According to DFT (LDA), cinnabar cadmium telluride ((10-10)-plane biaxial strain: +2.4%) (remark: without LO-TO splitting) has a highest Γ-point phonon frequency of 165 cm⁻¹. When unstrained CdTe (F-43m) is measured, the highest zone-centre phonon is 141 cm⁻¹ (Raman scattering).